Relaxed structures from a DFT study of W on Sb's site in Sb2Se3 (Pnma)

They can include metastable forms and reference structures, such as a clean host or a free molecule. Learned potentials proposed many of the starting structures, and made any amorphous part.

A periodic cell (Sb23Se36W, atomic moments summing to 2.5 μB), relaxed in r2SCAN+rVV10 with forces of up to 0.15 eV/Å left:
60
Lattice="0 0 -11.609 0 -11.9659 0 -12.0115 0 0" pbc="T T T"
Sb -4.169 -9.015 -11.238
Sb -4.18 -0.999 -11.211
Sb -4.295 -4.996 -11.138
Se -10.437 -9.025 -10.945
Se -10.489 -5.016 -10.948
Se -10.461 -1.018 -10.939
Se -6.686 -9.165 -10.343
Se -6.682 -0.837 -10.311
Se -6.653 -5.018 -10.053
Sb -11.671 -10.996 -9.603
Sb -11.663 -7.018 -9.614
Sb -11.688 -3.014 -9.602
Se -3.457 -10.979 -9.37
Se -3.517 -7.062 -9.352
Se -3.545 -2.959 -9.334
Se -9.511 -10.965 -8.014
Se -9.497 -6.984 -8.034
Se -9.509 -2.993 -8.038
Sb -5.623 -10.965 -7.774
Sb -5.657 -6.991 -7.766
Sb -5.696 -2.999 -7.726
Se -0.645 -4.976 -7.273
Se -0.647 -0.984 -7.258
Se -0.648 -8.961 -7.249
Se -4.468 -8.972 -6.398
Se -4.52 -4.989 -6.438
Se -4.476 -0.99 -6.416
Sb -10.269 -8.966 -6.219
Sb -10.267 -4.985 -6.242
Sb -10.267 -1.004 -6.225
Sb -1.733 -10.929 -5.322
Sb -1.742 -6.953 -5.324
Sb -1.74 -2.953 -5.321
Se -7.538 -11.016 -5.156
Se -7.571 -7.05 -5.101
Se -7.563 -2.993 -5.121
Se -11.358 -10.96 -4.28
Se -11.372 -6.952 -4.286
Se -11.365 -2.994 -4.295
Sb -6.364 -9.032 -3.793
Sb -6.36 -1.025 -3.801
Sb -6.428 -5.03 -3.728
Se -2.479 -8.947 -3.513
Se -2.522 -4.96 -3.52
Se -2.481 -0.974 -3.517
Se -8.582 -4.989 -2.217
Se -8.409 -9.194 -2.045
Sb -0.287 -8.921 -1.973
Sb -0.348 -4.944 -1.956
Sb -0.297 -0.967 -1.959
Se -8.417 -0.845 -2.042
Se -5.267 -10.997 -1.499
Se -5.366 -6.979 -1.481
Se -5.37 -3.037 -1.46
Se -1.464 -10.917 -0.612
Se -1.519 -6.946 -0.604
Se -1.529 -2.93 -0.598
W -7.473 -11.006 -0.412
Sb -7.74 -7.059 -0.398
Sb -7.758 -2.986 -0.406

A periodic cell (Sb47Se72W, atomic moments summing to 2.5 μB), relaxed in r2SCAN+rVV10:
120
Lattice="0 11.9659 11.609 0 11.9659 -11.609 -12.0115 0 11.609" pbc="T T T"
Se -0.623 10.962 -7.312
Se -0.621 14.949 -7.314
Sb -1.726 8.976 -5.371
Sb -1.722 12.959 -5.371
Sb -6.365 10.945 -3.822
Se -2.522 6.986 -3.565
Se -2.5 10.967 -3.563
Se -2.501 14.948 -3.565
Se -8.525 10.951 -2.25
Sb -0.326 2.993 -2.002
Sb -0.353 6.983 -1.992
Sb -0.331 10.967 -1.99
Sb -0.329 14.945 -1.993
Sb -0.35 18.923 -1.994
Se -5.362 8.95 -1.497
Se -5.356 12.95 -1.495
Se -5.365 16.953 -1.501
Se -1.525 4.981 -0.636
Se -1.519 8.985 -0.626
Se -1.524 12.96 -0.637
Se -1.522 16.932 -0.629
Se -1.523 20.929 -0.637
Sb -7.745 8.928 -0.45
Sb -7.738 12.941 -0.444
Sb -4.26 6.955 0.441
Sb -4.253 10.953 0.44
Sb -4.257 14.959 0.44
Sb -4.263 18.954 0.437
Se -10.454 10.951 0.619
Se -6.638 6.947 1.498
Se -6.635 10.949 1.498
Se -6.64 14.95 1.492
Sb -11.635 12.955 1.97
Se -3.525 4.913 2.212
Se -3.468 12.956 2.239
Se -3.515 20.98 2.214
Se -3.468 8.96 2.25
Se -3.468 16.944 2.252
Se -9.471 8.96 3.543
Se -9.465 12.953 3.54
Se -9.468 16.946 3.539
Sb -5.654 4.975 3.832
Sb -5.647 8.975 3.787
Sb -5.633 12.961 3.817
Sb -5.646 16.949 3.79
Sb -5.655 20.949 3.819
Se -0.622 6.979 4.291
Se -0.628 10.961 4.309
Se -0.634 14.954 4.315
Se -0.628 18.935 4.296
Se -4.489 18.979 5.144
Se -4.451 2.968 5.161
Se -4.487 6.942 5.153
Se -4.457 10.952 5.164
Se -4.459 14.961 5.169
Se -4.454 22.941 5.16
Sb -10.259 6.973 5.349
Sb -10.251 10.959 5.345
Sb -10.249 14.95 5.344
Sb -10.251 18.938 5.342
Sb -1.725 4.975 6.236
Sb -1.734 8.97 6.238
Sb -1.739 12.959 6.24
Sb -1.738 16.947 6.241
Se -7.528 0.978 6.421
Se -7.537 4.961 6.421
Se -7.529 12.944 6.427
Se -7.533 20.927 6.416
Se -7.554 8.99 6.461
Se -7.563 16.901 6.472
Se -11.369 4.991 7.289
Se -11.357 8.972 7.283
Se -11.349 12.957 7.284
Se -11.352 16.945 7.279
Sb -6.36 2.967 7.787
Sb -6.383 6.965 7.796
Sb -6.345 10.961 7.79
Sb -6.349 14.92 7.791
Sb -6.386 18.916 7.799
Se -2.517 6.965 8.04
Se -2.502 10.956 8.047
Se -2.503 14.955 8.047
Se -8.521 2.979 9.358
Se -8.538 6.985 9.352
Se -8.54 18.917 9.354
Se -8.419 11.147 9.517
Se -8.418 14.744 9.526
Sb -0.324 10.945 9.605
Se -5.357 8.953 10.101
Se -5.27 12.948 10.062
Se -5.366 16.95 10.101
Se -1.482 12.952 10.972
W -7.472 12.942 11.146
Sb -7.747 4.989 11.16
Sb -7.745 9.017 11.157
Sb -7.749 16.872 11.164
Sb -4.203 10.987 11.949
Sb -4.197 14.917 11.939
Se -10.455 2.989 12.226
Se -10.462 6.982 12.225
Se -10.438 10.999 12.226
Se -10.439 14.923 12.228
Se -10.465 18.931 12.226
Se -6.701 14.764 12.85
Se -6.7 11.134 12.857
Se -6.639 6.986 13.105
Sb -11.64 4.985 13.582
Sb -11.626 8.988 13.584
Sb -11.651 12.96 13.589
Sb -11.631 16.933 13.583
Sb -11.643 20.93 13.584
Se -3.463 12.957 13.801
Se -9.465 8.977 15.155
Se -9.487 12.961 15.17
Se -9.473 16.939 15.159
Sb -5.62 12.954 15.403
Sb -10.253 10.961 16.966
Sb -10.261 14.95 16.971
Se -11.364 8.955 18.892
Se -11.366 12.954 18.903

A periodic cell (Sb23Se36W, charge +3), relaxed in HSE06 with forces of up to 0.11 eV/Å left:
60
Lattice="0 0 -11.609 0 -11.9659 0 -12.0115 0 0" pbc="T T T"
Sb -4.298 -4.96 -11.305
Sb -4.135 -8.886 -11.096
Sb -4.146 -1.033 -11.057
Se -10.459 -9.008 -10.961
Se -10.483 -5.036 -11.003
Se -10.479 -1.055 -10.959
Se -6.717 -9.224 -10.459
Se -6.725 -0.719 -10.434
Se -6.669 -5.004 -10.195
Sb -11.633 -10.999 -9.648
Sb -11.611 -7.016 -9.627
Sb -11.631 -3.033 -9.632
Se -3.517 -10.959 -9.292
Se -3.607 -7.026 -9.331
Se -3.633 -2.938 -9.315
Se -9.551 -10.985 -7.997
Se -9.524 -6.986 -7.998
Se -9.541 -3.017 -8.006
Sb -5.717 -10.946 -7.791
Sb -5.773 -6.954 -7.735
Sb -5.802 -2.998 -7.727
Se -0.67 -8.958 -7.268
Se -0.673 -1.013 -7.272
Se -0.666 -4.987 -7.246
Se -4.538 -4.967 -6.546
Se -4.576 -8.955 -6.394
Se -4.615 -0.978 -6.395
Sb -10.336 -8.997 -6.244
Sb -10.325 -5.002 -6.232
Sb -10.339 -1.019 -6.244
Sb -1.727 -6.964 -5.361
Sb -1.731 -2.972 -5.363
Sb -1.724 -10.949 -5.337
Se -7.612 -10.98 -5.203
Se -7.542 -6.985 -5.09
Se -7.561 -3.008 -5.119
Se -11.393 -10.975 -4.298
Se -11.426 -6.961 -4.264
Se -11.423 -3.015 -4.276
Sb -6.304 -9.009 -4.024
Sb -6.328 -0.991 -4.025
Sb -6.339 -4.985 -3.693
Se -2.504 -8.967 -3.568
Se -2.602 -4.973 -3.583
Se -2.512 -0.979 -3.571
Se -8.497 -4.971 -2.187
Se -8.259 -9.273 -2.002
Sb -0.403 -8.944 -1.974
Sb -0.511 -4.963 -2.01
Sb -0.412 -0.976 -1.967
Se -8.268 -0.717 -1.971
Se -5.09 -10.979 -1.785
Se -5.308 -6.953 -1.475
Se -5.329 -3.006 -1.469
W -7.072 -10.961 -0.689
Se -1.518 -10.934 -0.591
Se -1.582 -6.988 -0.583
Se -1.592 -2.92 -0.581
Sb -7.679 -6.961 -0.422
Sb -7.693 -2.999 -0.41

A periodic cell (Sb23Se36W, charge +1, net moment 2 μB), relaxed in HSE06:
60
Lattice="0 0 -11.609 0 -11.9659 0 -12.0115 0 0" pbc="T T T"
Sb -4.341 -4.893 -11.223
Sb -4.112 -0.93 -11.193
Sb -4.285 -8.857 -11.117
Se -10.441 -9.094 -10.97
Se -10.498 -5.085 -10.969
Se -10.491 -1.119 -10.932
Se -6.788 -9.125 -10.353
Se -6.623 -0.732 -10.434
Se -6.657 -4.911 -10.1
Sb -11.634 -11.061 -9.618
Sb -11.613 -7.09 -9.635
Sb -11.666 -3.096 -9.607
Se -3.503 -10.926 -9.369
Se -3.58 -6.978 -9.381
Se -3.573 -2.864 -9.351
Se -9.532 -11.043 -8.006
Se -9.521 -7.052 -8.016
Se -9.547 -3.073 -8.019
Sb -5.651 -10.903 -7.783
Sb -5.708 -2.955 -7.797
Sb -5.719 -6.917 -7.748
Se -0.647 -9.026 -7.268
Se -0.648 -5.058 -7.268
Se -0.654 -1.061 -7.277
Se -4.496 -8.909 -6.466
Se -4.524 -4.923 -6.52
Se -4.584 -0.934 -6.363
Sb -10.306 -9.056 -6.238
Sb -10.304 -5.07 -6.242
Sb -10.314 -1.086 -6.24
Sb -1.722 -7.03 -5.359
Sb -1.721 -11.009 -5.343
Sb -1.728 -3.034 -5.348
Se -7.567 -10.902 -5.179
Se -7.533 -6.958 -5.151
Se -7.594 -2.928 -5.113
Se -11.381 -11.031 -4.308
Se -11.396 -7.032 -4.3
Se -11.393 -3.067 -4.311
Sb -6.344 -8.927 -3.866
Sb -6.393 -0.923 -3.922
Sb -6.436 -4.928 -3.72
Se -2.478 -9.021 -3.567
Se -2.536 -5.031 -3.573
Se -2.47 -1.04 -3.562
Se -8.566 -4.934 -2.223
Se -8.334 -9.088 -2.095
Sb -0.353 -8.993 -2
Sb -0.43 -5.022 -1.985
Sb -0.353 -1.031 -1.968
Se -8.4 -0.683 -1.987
Se -5.159 -10.957 -1.649
Se -5.381 -6.885 -1.452
Se -5.378 -2.961 -1.495
Se -1.473 -10.99 -0.623
W -7.25 -10.89 -0.585
Se -1.547 -7.034 -0.621
Se -1.55 -2.998 -0.622
Sb -7.781 -6.921 -0.47
Sb -7.719 -2.842 -0.398

A periodic cell (Sb23Se36W, net moment 3 μB), relaxed in HSE06:
60
Lattice="0 0 -11.609 0 -11.9659 0 -12.0115 0 0" pbc="T T T"
Sb -4.23 -8.903 -11.28
Sb -4.241 -0.865 -11.277
Sb -4.314 -4.879 -11.169
Se -10.421 -9.141 -10.965
Se -10.494 -5.087 -10.946
Se -10.496 -1.109 -10.938
Se -6.677 -9.049 -10.352
Se -6.698 -0.742 -10.359
Se -6.646 -4.925 -10.095
Sb -11.644 -11.074 -9.609
Sb -11.593 -7.105 -9.613
Sb -11.665 -3.102 -9.595
Se -3.499 -10.894 -9.443
Se -3.541 -6.963 -9.42
Se -3.58 -2.861 -9.402
Se -9.535 -11.054 -8.006
Se -9.496 -7.071 -8.015
Se -9.537 -3.072 -8.022
Sb -5.597 -10.884 -7.804
Sb -5.629 -6.905 -7.812
Sb -5.663 -2.913 -7.78
Se -0.631 -9.036 -7.26
Se -0.627 -5.074 -7.3
Se -0.641 -1.063 -7.266
Se -4.47 -8.896 -6.453
Se -4.529 -4.9 -6.48
Se -4.489 -0.907 -6.451
Sb -10.283 -9.076 -6.227
Sb -10.29 -5.083 -6.246
Sb -10.291 -1.103 -6.232
Sb -1.722 -11.016 -5.359
Sb -1.724 -7.041 -5.355
Sb -1.73 -3.034 -5.355
Se -7.538 -10.93 -5.156
Se -7.564 -6.974 -5.126
Se -7.583 -2.904 -5.116
Se -11.379 -11.035 -4.315
Se -11.385 -7.035 -4.316
Se -11.383 -3.075 -4.335
Sb -6.404 -8.949 -3.787
Sb -6.479 -4.943 -3.756
Sb -6.413 -0.935 -3.779
Se -2.469 -9.022 -3.568
Se -2.506 -5.034 -3.572
Se -2.47 -1.051 -3.573
Se -8.58 -4.914 -2.211
Se -8.431 -9.066 -2.073
Sb -0.333 -8.997 -2.012
Sb -0.391 -5.014 -1.989
Sb -0.346 -1.035 -1.983
Se -8.436 -0.745 -2.035
Se -5.288 -10.903 -1.53
Se -5.396 -6.886 -1.493
Se -5.404 -2.946 -1.484
Se -1.476 -10.992 -0.649
Se -1.507 -7.021 -0.638
Se -1.538 -3.004 -0.638
W -7.501 -10.869 -0.43
Sb -7.748 -6.945 -0.432
Sb -7.755 -2.864 -0.421

A periodic cell (Sb23Se36W, charge -1, net moment 2 μB), relaxed in HSE06:
60
Lattice="0 0 -11.609 0 -11.9659 0 -12.0115 0 0" pbc="T T T"
Se -10.02 -9.862 -11.391
Sb -4.295 -0.642 -11.365
Sb -4.257 -8.727 -11.318
Sb -4.298 -4.687 -11.161
Se -10.469 -5.194 -10.934
Se -10.484 -1.399 -10.924
Se -6.677 -8.873 -10.351
Se -6.757 -0.561 -10.396
Se -6.645 -4.761 -10.101
Sb -11.447 -11.241 -9.754
Sb -11.583 -7.191 -9.654
Sb -11.722 -3.293 -9.625
Se -3.518 -10.75 -9.487
Se -3.513 -6.8 -9.446
Se -3.587 -2.695 -9.425
Se -9.468 -11.184 -7.974
Se -9.523 -7.153 -7.991
Se -9.591 -3.22 -7.985
Sb -5.623 -6.755 -7.88
Sb -5.596 -10.737 -7.841
Sb -5.658 -2.763 -7.814
Se -0.661 -9.146 -7.237
Se -0.667 -5.189 -7.192
Se -0.669 -1.176 -7.249
Se -4.451 -8.75 -6.517
Se -4.539 -4.751 -6.509
Se -4.477 -0.76 -6.486
Sb -10.298 -9.207 -6.25
Sb -10.302 -5.213 -6.185
Sb -10.32 -1.252 -6.226
Sb -1.72 -11.196 -5.359
Sb -1.705 -7.237 -5.356
Sb -1.72 -3.236 -5.377
Se -7.51 -6.824 -5.174
Se -7.496 -10.771 -5.143
Se -7.577 -2.753 -5.117
Se -11.379 -11.153 -4.284
Se -11.383 -7.174 -4.257
Se -11.397 -3.164 -4.275
Sb -6.316 -8.783 -3.83
Sb -6.46 -4.791 -3.805
Sb -6.404 -0.782 -3.741
Se -2.485 -9.165 -3.549
Se -2.518 -5.156 -3.548
Se -2.493 -1.163 -3.549
Se -8.568 -4.782 -2.26
Se -8.374 -8.847 -2.185
Sb -0.319 -9.161 -2.067
Se -8.457 -0.582 -2.053
Sb -0.395 -5.144 -2.011
Sb -0.379 -1.146 -2.003
Se -5.334 -10.734 -1.55
Se -5.357 -6.72 -1.532
Se -5.373 -2.794 -1.529
Se -1.459 -11.103 -0.6
Se -1.437 -7.163 -0.633
Se -1.527 -3.138 -0.619
Sb -7.725 -6.76 -0.509
W -7.637 -10.653 -0.422
Sb -7.72 -2.678 -0.445

A periodic cell (Sb23Se36W, charge -2, net moment 3 μB), relaxed in HSE06:
60
Lattice="0 0 -11.609 0 -11.9659 0 -12.0115 0 0" pbc="T T T"
Se -9.926 -9.766 -11.554
Sb -4.328 -0.731 -11.405
Sb -4.26 -8.798 -11.348
Sb -4.352 -4.743 -11.187
Se -10.472 -1.403 -10.994
Se -10.566 -5.362 -10.835
Se -6.683 -8.953 -10.396
Se -6.787 -0.61 -10.426
Se -6.682 -4.834 -10.092
Sb -11.553 -10.45 -9.7
Sb -11.696 -3.271 -9.742
Se -3.53 -10.81 -9.513
Se -3.546 -6.849 -9.463
Se -3.62 -2.753 -9.441
Sb -11.902 -7.387 -9.334
Se -9.674 -7.142 -7.958
Se -9.61 -3.088 -7.983
Se -9.573 -10.889 -7.936
Sb -5.633 -6.788 -7.881
Sb -5.58 -10.784 -7.834
Sb -5.657 -2.817 -7.806
Se -0.734 -1.041 -7.162
Se -0.735 -5.038 -7.093
Se -0.696 -9.011 -6.981
Se -4.419 -8.794 -6.543
Se -4.531 -4.803 -6.499
Se -4.454 -0.813 -6.484
Sb -10.368 -1.096 -6.255
Sb -10.366 -5.022 -6.169
Sb -10.275 -9.051 -6.084
Sb -1.767 -11.179 -5.163
Se -7.449 -10.818 -5.153
Sb -1.769 -7.046 -5.214
Se -7.517 -6.878 -5.192
Sb -1.737 -3.053 -5.239
Se -7.588 -2.792 -5.112
Se -11.355 -3.044 -4.255
Se -11.392 -11.078 -4.171
Se -11.436 -6.975 -4.133
Sb -6.243 -8.809 -3.888
Sb -6.51 -4.829 -3.779
Sb -6.368 -0.851 -3.747
Se -2.521 -9.043 -3.456
Se -2.511 -4.988 -3.398
Se -2.45 -1.092 -3.374
Se -8.306 -8.907 -2.262
Se -8.629 -4.845 -2.254
Sb -0.312 -9.062 -2.052
Se -8.463 -0.638 -2.099
Sb -0.35 -5.072 -1.87
Sb -0.21 -1.06 -1.708
Se -5.292 -10.799 -1.586
Se -5.382 -6.763 -1.531
Se -5.422 -2.853 -1.534
Se -1.458 -7.096 -0.569
Se -1.45 -10.957 -0.541
W -7.604 -10.726 -0.5
Sb -7.775 -6.85 -0.523
Se -1.553 -3.035 -0.52
Sb -7.841 -2.696 -0.431

A periodic cell (Sb23Se36W, charge +2, net moment 1 μB), relaxed in HSE06 with forces of up to 0.16 eV/Å left:
60
Lattice="0 0 -11.609 0 -11.9659 0 -12.0115 0 0" pbc="T T T"
Sb -4.346 -4.956 -11.282
Sb -4.155 -8.891 -11.085
Sb -4.167 -1.028 -11.052
Se -10.456 -9.006 -10.957
Se -10.49 -5.027 -10.984
Se -10.48 -1.055 -10.953
Se -6.705 -9.213 -10.43
Se -6.715 -0.743 -10.409
Se -6.648 -4.995 -10.106
Sb -11.637 -11 -9.648
Sb -11.629 -7.015 -9.634
Sb -11.654 -3.033 -9.635
Se -3.506 -10.957 -9.299
Se -3.563 -7.042 -9.33
Se -3.594 -2.916 -9.314
Se -9.551 -10.985 -8.002
Se -9.533 -6.989 -8.012
Se -9.551 -3.013 -8.017
Sb -5.695 -10.942 -7.783
Sb -5.737 -6.942 -7.779
Sb -5.771 -3.004 -7.762
Se -0.668 -8.96 -7.267
Se -0.664 -4.988 -7.255
Se -0.673 -1.007 -7.269
Se -4.536 -4.964 -6.541
Se -4.562 -8.947 -6.397
Se -4.597 -0.981 -6.396
Sb -10.33 -8.996 -6.246
Sb -10.319 -5.002 -6.246
Sb -10.333 -1.023 -6.244
Sb -1.729 -6.965 -5.357
Sb -1.73 -2.969 -5.359
Sb -1.727 -10.948 -5.342
Se -7.607 -10.99 -5.199
Se -7.564 -6.991 -5.115
Se -7.577 -3.01 -5.137
Se -11.393 -10.972 -4.307
Se -11.416 -6.961 -4.28
Se -11.411 -3.012 -4.294
Sb -6.334 -9 -4.009
Sb -6.342 -1.006 -4.014
Sb -6.402 -4.992 -3.696
Se -2.486 -8.962 -3.563
Se -2.576 -4.971 -3.575
Se -2.49 -0.983 -3.567
Se -8.546 -4.975 -2.212
Se -8.271 -9.245 -2.007
Sb -0.371 -8.938 -1.985
Sb -0.475 -4.959 -2.004
Sb -0.381 -0.975 -1.971
Se -8.283 -0.731 -1.986
Se -5.063 -10.973 -1.819
Se -5.348 -6.945 -1.448
Se -5.363 -3.016 -1.449
W -7.027 -10.969 -0.686
Se -1.493 -10.932 -0.608
Se -1.559 -6.978 -0.603
Se -1.571 -2.925 -0.6
Sb -7.734 -7.01 -0.418
Sb -7.75 -2.963 -0.427

A periodic cell (Sb23Se36W, charge -3, net moment 2 μB), relaxed in HSE06:
60
Lattice="0 0 -11.609 0 -11.9659 0 -12.0115 0 0" pbc="T T T"
Sb -4.324 -9.1 -11.353
Se -9.842 -9.344 -11.303
Sb -4.332 -0.971 -11.333
Sb -4.323 -5.004 -11.155
Se -9.856 -0.522 -11.123
Se -10.516 -5.256 -10.904
Se -6.758 -9.166 -10.386
Se -6.782 -0.849 -10.397
Se -6.696 -5.042 -10.124
Sb -11.791 -3.227 -9.957
Sb -11.543 -10.576 -9.856
Sb -11.89 -7.198 -9.613
Se -3.555 -11.006 -9.487
Se -3.61 -7.08 -9.463
Se -3.67 -2.958 -9.428
Se -9.7 -7.051 -7.998
Se -9.587 -3.037 -7.965
Se -9.572 -10.853 -7.917
Sb -5.622 -10.975 -7.781
Sb -5.681 -6.995 -7.841
Sb -5.731 -2.99 -7.776
Se -0.717 -4.952 -7.102
Se -0.691 -0.932 -7.138
Se -0.714 -8.916 -7.01
Se -4.422 -8.981 -6.539
Se -4.545 -4.988 -6.523
Se -4.422 -1.011 -6.533
Sb -10.291 -1.052 -6.295
Sb -10.282 -8.954 -6.171
Sb -10.314 -4.945 -6.226
Sb -1.746 -6.832 -5.27
Sb -1.695 -2.896 -5.294
Se -7.403 -11.042 -5.157
Sb -1.743 -10.905 -5.223
Se -7.499 -7.088 -5.132
Se -7.512 -2.979 -5.096
Se -11.367 -2.944 -4.221
Se -11.436 -10.95 -4.1
Se -11.474 -6.924 -4.097
Sb -6.27 -9.056 -3.793
Sb -6.46 -5.04 -3.749
Sb -6.268 -1.051 -3.733
Se -2.539 -8.943 -3.432
Se -2.538 -4.865 -3.416
Se -2.467 -0.973 -3.388
Se -8.608 -5.014 -2.26
Se -8.391 -9.148 -2.237
Se -8.423 -0.883 -2.192
Sb -0.337 -8.898 -2.045
Sb -0.276 -0.911 -1.96
Sb -0.386 -4.986 -1.899
Se -5.527 -11.009 -1.471
Se -5.375 -6.986 -1.54
Se -5.475 -3.042 -1.5
Se -1.555 -6.96 -0.568
Se -1.406 -10.908 -0.542
Sb -7.758 -7.029 -0.491
Se -1.497 -2.989 -0.471
W -7.917 -10.986 -0.397
Sb -7.879 -2.893 -0.434

A periodic cell (Sb23Se36W, charge -2, net moment 1 μB), relaxed in HSE06:
60
Lattice="0 0 -11.609 0 -11.9659 0 -12.0115 0 0" pbc="T T T"
Se -9.939 -9.931 -11.607
Sb -4.276 -0.688 -11.427
Sb -4.264 -8.753 -11.312
Sb -4.354 -4.691 -11.192
Se -10.492 -1.429 -10.964
Se -10.552 -5.396 -10.843
Se -6.775 -0.555 -10.464
Se -6.695 -8.946 -10.381
Se -6.684 -4.809 -10.103
Sb -11.532 -10.472 -9.657
Sb -11.707 -3.319 -9.739
Se -3.523 -10.795 -9.505
Se -3.559 -6.833 -9.467
Se -3.624 -2.724 -9.438
Sb -11.867 -7.401 -9.343
Se -9.621 -3.121 -7.977
Se -9.558 -10.9 -7.932
Sb -5.589 -10.766 -7.85
Se -9.658 -7.157 -7.94
Sb -5.646 -6.772 -7.871
Sb -5.663 -2.802 -7.814
Se -0.737 -1.066 -7.172
Se -0.732 -5.064 -7.083
Se -0.693 -9.027 -6.981
Se -4.431 -8.779 -6.553
Se -4.535 -4.788 -6.503
Se -4.472 -0.801 -6.48
Sb -10.36 -5.053 -6.162
Sb -10.378 -1.129 -6.248
Sb -10.278 -9.075 -6.066
Sb -1.767 -11.2 -5.167
Se -7.449 -10.796 -5.154
Sb -1.769 -7.059 -5.233
Se -7.509 -6.859 -5.198
Sb -1.745 -3.056 -5.232
Se -7.589 -2.774 -5.109
Se -11.355 -3.054 -4.261
Se -11.392 -11.094 -4.173
Se -11.442 -7.005 -4.13
Sb -6.247 -8.784 -3.877
Sb -6.503 -4.811 -3.78
Sb -6.362 -0.823 -3.765
Se -2.537 -9.068 -3.469
Se -2.51 -5 -3.404
Se -2.446 -1.11 -3.372
Se -8.315 -8.884 -2.268
Se -8.623 -4.832 -2.255
Sb -0.34 -9.079 -2.062
Se -8.439 -0.604 -2.096
Sb -0.355 -5.093 -1.878
Sb -0.196 -1.071 -1.677
Se -5.31 -10.787 -1.574
Se -5.384 -6.745 -1.527
Se -5.411 -2.828 -1.532
Se -1.468 -7.111 -0.572
Se -1.456 -10.982 -0.532
W -7.613 -10.674 -0.51
Sb -7.787 -6.806 -0.55
Se -1.546 -3.061 -0.517
Sb -7.809 -2.646 -0.404

A periodic cell (Sb23Se36W, charge -2, net moment 3 μB), relaxed in HSE06 with forces of up to 0.13 eV/Å left:
60
Lattice="0 0 -11.609 0 -11.9659 0 -12.0115 0 0" pbc="T T T"
Sb -4.29 -0.702 -11.411
Sb -4.263 -8.756 -11.321
Sb -4.354 -4.697 -11.191
Se -10.485 -1.41 -10.964
Se -10.55 -5.39 -10.845
Se -6.682 -8.937 -10.373
Se -6.764 -0.602 -10.448
Se -6.683 -4.813 -10.101
Sb -11.518 -10.457 -9.677
Sb -11.698 -3.309 -9.739
Se -3.528 -10.796 -9.506
Se -3.559 -6.828 -9.461
Se -3.604 -2.739 -9.43
Sb -11.872 -7.393 -9.332
Se -9.62 -3.118 -7.974
Se -9.552 -10.891 -7.931
Se -9.658 -7.149 -7.94
Sb -5.65 -6.776 -7.876
Sb -5.591 -10.769 -7.85
Sb -5.662 -2.806 -7.818
Se -0.741 -1.057 -7.169
Se -0.733 -5.058 -7.085
Se -0.693 -9.018 -6.981
Se -4.435 -8.777 -6.55
Se -4.539 -4.789 -6.51
Se -4.472 -0.803 -6.487
Sb -10.362 -5.047 -6.164
Sb -10.383 -1.121 -6.243
Sb -10.279 -9.069 -6.067
Sb -1.771 -11.191 -5.172
Se -7.448 -10.807 -5.162
Sb -1.767 -7.047 -5.228
Se -7.505 -6.867 -5.199
Sb -1.751 -3.047 -5.229
Se -7.588 -2.789 -5.119
Se -11.359 -3.05 -4.261
Se -11.396 -11.083 -4.18
Se -11.447 -7.004 -4.122
Sb -6.258 -8.8 -3.879
Sb -6.503 -4.818 -3.773
Sb -6.367 -0.839 -3.764
Se -2.541 -9.06 -3.473
Se -2.514 -4.991 -3.403
Se -2.438 -1.104 -3.375
Se -8.33 -8.881 -2.267
Se -8.627 -4.853 -2.258
Sb -0.348 -9.083 -2.053
Se -8.434 -0.63 -2.092
Sb -0.356 -5.086 -1.872
Sb -0.183 -1.057 -1.669
Se -5.269 -10.792 -1.593
Se -5.383 -6.746 -1.53
Se -5.416 -2.833 -1.537
Se -1.469 -7.099 -0.572
Se -1.479 -10.991 -0.537
W -7.586 -10.701 -0.497
Sb -7.781 -6.828 -0.535
Se -1.541 -3.045 -0.519
Sb -7.82 -2.675 -0.418
Se -9.975 -9.858 -0.012

A periodic cell (Sb23Se36W, charge +3), relaxed in DD-RSH-CAM:
60
Lattice="0 0 -11.609 0 -11.9659 0 -12.0115 0 0" pbc="T T T"
Sb -4.291 -4.961 -11.295
Sb -4.13 -8.888 -11.098
Sb -4.142 -1.034 -11.06
Se -10.457 -9.009 -10.969
Se -10.485 -5.039 -11.012
Se -10.48 -1.058 -10.966
Se -6.723 -9.224 -10.459
Se -6.73 -0.72 -10.431
Se -6.674 -5.004 -10.187
Sb -11.644 -11 -9.654
Sb -11.623 -7.018 -9.631
Sb -11.644 -3.034 -9.636
Se -3.511 -10.96 -9.289
Se -3.598 -7.026 -9.326
Se -3.624 -2.94 -9.307
Se -9.546 -10.986 -8.004
Se -9.521 -6.986 -8.004
Se -9.538 -3.017 -8.013
Sb -5.727 -10.946 -7.793
Sb -5.781 -6.951 -7.729
Sb -5.812 -2.999 -7.722
Se -0.673 -8.958 -7.273
Se -0.669 -4.986 -7.251
Se -0.677 -1.011 -7.277
Se -4.533 -4.966 -6.539
Se -4.572 -8.956 -6.388
Se -4.612 -0.977 -6.39
Sb -10.331 -8.997 -6.244
Sb -10.32 -5.002 -6.232
Sb -10.333 -1.018 -6.244
Sb -1.733 -6.964 -5.362
Sb -1.737 -2.973 -5.364
Sb -1.729 -10.949 -5.337
Se -7.614 -10.98 -5.211
Se -7.542 -6.985 -5.095
Se -7.563 -3.008 -5.127
Se -11.389 -10.975 -4.293
Se -11.423 -6.962 -4.26
Se -11.42 -3.015 -4.272
Sb -6.297 -9.011 -4.021
Sb -6.324 -0.99 -4.023
Sb -6.329 -4.984 -3.694
Se -2.505 -8.965 -3.562
Se -2.604 -4.973 -3.579
Se -2.515 -0.979 -3.565
Se -8.502 -4.969 -2.193
Se -8.268 -9.275 -2.003
Sb -0.388 -8.943 -1.971
Sb -0.499 -4.962 -2.008
Sb -0.397 -0.975 -1.964
Se -8.278 -0.716 -1.971
Se -5.092 -10.98 -1.786
Se -5.303 -6.951 -1.481
Se -5.326 -3.007 -1.475
W -7.077 -10.962 -0.688
Se -1.518 -10.932 -0.586
Se -1.581 -6.987 -0.576
Se -1.593 -2.916 -0.575
Sb -7.684 -6.965 -0.424
Sb -7.697 -2.994 -0.41
